DFT results

## WFe$_2$Al (space group I4/mmm, #139)
PET-OMat-S (machine-learned potential) results
remark: doubtful
Debye temperature (elastic): 312.9 K

## CSi$_7$ (space group Pmm2, #25)
SevenNet-l3i5 (machine-learned potential) results
Debye temperature (elastic): 558.8 K

## Al$_3$PAsSb (space group P3m1, #156)
DFT (PBE) results
Debye temperature (elastic): 370.8 K

## Mg$_2$AsI (space group R3m, #160)
vdW-DF results
Debye temperature (elastic): 163.6 K

## HfAl (space group P4/mmm, #123)
DFT (PBE) results
Debye temperature (elastic): 326.8 K

## NaCl-type GdS
DFT (PBEsol) results
remark: not the ground state
Debye temperature (elastic): 321.9 K
observed: Debye temperature 325 K (NaCl structure, from elastic constants, from measured elastic constants)

## FeAs$_2$ (space group Pnnm, #58), with the lattice vectors of RuAs$_2$
DFT (PBEsol) results
Debye temperature (elastic): 463.1 K
observed: unstrained FeAs2 (Pnnm): Debye temperature 510 K (single crystal, calorimetric, specific heat)

## cubic BaZrO$_3$
r2SCAN meta-GGA results
Debye temperature (elastic): 543.1 K
observed: Debye temperature 544 K (from elastic constants, ultrasonic pulse echo)

## In$_7$As$_3$Sb$_4$ (space group Cm, #8)
PET-OMAD-S (machine-learned potential) results
Debye temperature (elastic): 199.3 K

## Tl2As2HfS6 (space group P-3)
DFT (PBE) results
Debye temperature (elastic): 178.6 K

## bct Sn (space group I4/mmm, #139)
r2SCAN meta-GGA results
Debye temperature (elastic): 101.4 K
observed: Sn (tetragonal, I41/amd): Debye temperature 195 K (approximate)

## Zr$_2$N$_2$O (space group I4/mmm, #139)
MACE-MPA-0 (machine-learned potential) results
Debye temperature (elastic): 279.0 K

## In3P2As (space group Imm2)
GFN1-xTB (tight binding) results
Debye temperature (elastic): 232.4 K

## GaAlAsSb (space group P3m1, #156)
DFT (PBEsol) results
Debye temperature (elastic): 301.8 K

## Mg$_2$CdZnTe$_4$ (space group P3m1, #156)
DFT (PBEsol) results
Debye temperature (elastic): 177.5 K

## GeSi7 (space group P-4m2)
DFT (PBEsol) results
Debye temperature (elastic): 565.6 K

## Mg3ZnSe4 (space group P3m1)
DFT-LDA results
Debye temperature (elastic): 247.0 K

## alpha-Fe
DFT (PBEsol) results
Debye temperature (elastic): 526.5 K
observed: Debye temperature 470 K (α (bcc), ferromagnetic)

## Zr$_2$CB (space group P4/mmm, #123), with the lattice vectors of Zr$_2$CN
r2SCAN meta-GGA results
Debye temperature (elastic): 677.3 K

## CuAu-ordered GaAlN2 (space group P-4m2)
DFT (PBE) results
Debye temperature (elastic): 723.0 K

## Sr$_2$HfTiO$_6$ (space group Amm2, #38)
DFT (PBE) results
Debye temperature (elastic): 473.2 K

## Ga$_2$BAsSb$_2$ (space group Imm2, #44)
PET-OMat-S (machine-learned potential) results
Debye temperature (elastic): 290.3 K

## Sn$_3$Ge$_3$N$_8$ (space group R3, #146)
DFT (PBE) results
Debye temperature (elastic): 435.2 K

## In2ScAlN4 (space group Cm)
DFT (PBE) results
Debye temperature (elastic): 459.8 K